Within SevenNet-l3i5 (machine-learned potential), Ba2TcS4 (I4/mmm) is found to have a C44 of 20.56 GPa, a ν_VRH of 0.307, a speed of sound (longitudinal, polycrystalline) of 4.262 km/s, an aggregate shear-wave velocity VS of 2.247 km/s and a Debye temperature derived from elastic moduli of 254.8 K.

Within DFT (PBEsol), Ca8Pd (Fm-3m, No. 225) is found to have a lowest Γ-point phonon frequency excluding acoustic modes (imaginary reported as negative) of 65.25 cm^-1.

Within DFT (r2SCAN), Sc2Rh4Ag2B (I4/mmm) is found to have a cell volume per atom of 15 Å3/atom.

V2Co3Pt (C2, No. 5) was studied in PET-OMat-S (machine-learned potential), where its ΔHf equals -0.2 eV/atom.

Within DFT (r2SCAN), MgCoSn2O6 (R3, No. 146) is found to have a ρ_calc of 6.112 g/cm³, an average nearest-neighbour interatomic distance of 2.038 angstrom, an a-axis length of 5.279 angstrom, a c of 14.07 angstrom and a ⟨dNN⟩ (Co site, 6-fold coordination) of 2.147 angstrom.

Zr6Ge2N (P-31m) (+1% biaxial strain in the (11-20) plane) was studied in PET-MAD-S 1.6 (machine-learned potential), where its cell volume per atom equals 21 Å3/atom.

C6H6IAs (P21/m) was studied in r2SCAN-L (remark: doubtful: it includes the strain energy of another functional's geometry), where its ΔHf equals 0.0 eV/atom.

Within rMS-RPBEl, GaNi2Al (Fm-3m) is found to have a cell volume per atom of 12 Å3/atom.

monoclinic barium bismuthate (C2/m, No. 12) (uniaxial [001] strain of +4.5%) was studied in DFT (PBEsol), where its cell volume per atom equals 17 Å3/atom. As measured, unstrained BaBiO3 (C2/m) has a volume of 16.35 Å³/atom (diffraction).

beta-dichromium nitride ([0001] axis strained by -2.4%, remaining dimensions unchanged) was studied in DFT (r2SCAN), where its average nearest-neighbour interatomic distance equals 1.900 angstrom, its minimum distance from Cr to its nearest neighbors equals 1.894 angstrom and its maximum first-shell Cr–neighbour separation r_max equals 1.922 angstrom.

Within DFT (PBEsol), Mn4Ni3Al (Immm, No. 71) (remark: doubtful) is found to have a ΔHf of -0.2 eV/atom.

Ba2SrCdTe4 (P2/m, No. 10) was studied in DFT (r2SCAN), where its aggregate shear-wave velocity VS equals 1.656 km/s and its Debye temperature derived from elastic moduli equals 163.6 K.

Ta2Co (I4/mcm, No. 140) was studied in DFT (r2SCAN), where its a-axis length equals 6.085 angstrom, its c equals 4.967 angstrom, its ρ_calc equals 15.20 g/cm³, its average nearest-neighbour interatomic distance equals 2.560 angstrom, its minimum distance from Ta to its nearest neighbors equals 2.598 angstrom and its maximum first-shell Ta–neighbour separation r_max equals 3.228 angstrom. As measured, it has a = 6.116, c = 4.969 Å (diffraction).

PdNi2B (Cmcm, No. 63) ((001) in-plane biaxial strain of +0.5%) was studied in BLYP, where its calculated bandgap energy equals 0.0 eV.

Within hybrid DFT (HSE06), GeSiO3 (Pm-3m) (on the lattice of GeTiO3) (remark: doubtful: two programs disagree under PBEsol) is found to have a real refractive index (589 nm) of 2.406.

Within DFT-LDA, PbSn2Se3 (P21/m, No. 11) is found to have a calculated bandgap energy of 0.0 eV.

C6H2B2Cl2Se4 (P-1, No. 2) ((001) in-plane biaxial strain of -1%) was studied in DD-r2SCANH, where its calculated minimum direct band gap equals 5.050 eV.

Ru3Ni2GeSi4 (Amm2, No. 38) was studied in DFT (r2SCAN), where its ρ_calc equals 8.264 g/cm³, its average nearest-neighbour interatomic distance equals 2.443 angstrom, its a-axis length equals 2.928 angstrom, its unit-cell edge length b equals 4.117 angstrom and its ⟨dNN⟩ (Ru site, 14-fold coordination) equals 2.700 angstrom.

HfTaS3Te (P3m1, No. 156) was studied in DFT-LDA (remark: doubtful: it includes the strain energy of another functional's geometry), where its ΔHf equals -1.2 eV/atom.

NiAs-type magnesium sulfide (P63/mmc, No. 194) was studied in G0W0+BSE, where its refractive index at 589 nm including excitonic effects equals 2.463. In the lab, MgS (Fm-3m) shows a refractive index of 2.271 (at 589 nm, 298 K).

Within DFT (r2SCAN), SrWAs3 (C2/m) is found to have an electronic density of states near the Fermi level (within about 0.2 eV) of 0.369 states/eV per atom.

AsSe2 (R-3m, No. 166) was studied in DFT (r2SCAN), where its calculated bandgap energy equals 0.0 eV.

Within DFT (PBEsol), tetragonal InTe (I4/mcm) (-2.4% biaxial strain in the (100) plane, other dimensions held) is found to have an energy relative to the unstrained structure of 8.626 meV per atom and a direction-averaged in-plane stress σip (positive for tension) of -2.003 GPa.

Within DFT (r2SCAN), Mn2SeTe (P3m1, No. 156) (remark: not the ground state; doubtful: two programs disagree under PBEsol) is found to have a ΔHf of -0.7 eV/atom.

NbAu (P4/mmm, No. 123) was studied in DFT (PBEsol) (remark: doubtful: two programs disagree under PBEsol), where its R(589 nm) equals 60.45 %, its real refractive index (589 nm) equals 2.207, its extinction coefficient at 589 nm equals 3.469, its real refractive index (193 nm) equals 2.196 and its extinction coefficient at 193 nm equals 2.452.

A freestanding sheet of CoCl2 (cobalt chloride) was studied in DFT-LDA, where its maximum local spin moment equals 2.408 μ_B.

Within DFT (r2SCAN), MnN (manganese mononitride) (I4/mmm, No. 139) ((001) in-plane biaxial strain of +2%) is found to have an electronic density of states near the Fermi level (within about 0.4 eV) of 0.294 states/eV per atom, a maximum local spin moment of 3.497 μ_B, a μ_orb of the most magnetic element of -0.005 μ_B, an energy relative to the unstrained structure of 9.567 meV per atom and a direction-averaged in-plane stress σip (positive for tension) of 7.704 GPa. As measured, unstrained MnN (theta-MnN, tetragonally distorted NaCl type, I4/mmm) has an ordered moment of 3.3 μB (for Mn, 300 K, neutron powder diffraction).

CrSi2-type tantalum digermanide was studied in RPA@r2SCAN, where its ΔHf equals -0.2 eV/atom.

Within r2SCAN+rVV10, PdPtSn2S6 (Cm) is found to have a cell volume per atom of 23 Å3/atom.

BaAu4Sb2 (R-3m, No. 166) was studied in DFT (r2SCAN), where its calculated bandgap energy equals 0.0 eV.

Within DFT (PBEsol), Be2Mg3Se2Te3 (R3m) (on the lattice of Be2Cd3Se2Te3) is found to have a calculated bandgap energy of 1.3 eV.

Within DFT (PBEsol), Ag4CuAl5 (P4/mmm) (on the lattice of Rh4CuAl5) is found to have a R(589 nm) of 73.56 %, a real refractive index (589 nm) of 2.970 and an extinction coefficient at 589 nm of 5.400.